DFT results

1. rhombohedral Co2NiAl(11-20) (space group R3m), 3.8 Å film: r2SCAN meta-GGA (remark: doubtful) work function 4.33 eV
2. rhombohedral GaS (space group R-3m): HSE06+D3(BJ) calculated widest DOS gap near the Fermi level E_F 2.246 eV, calculated HOMO-LUMO energy gap ΔE_HL 2.246 eV; vs observed: GaS (3-layer polytype, R-3m): band gap = 2.55 eV (film, room-temperature photoluminescence)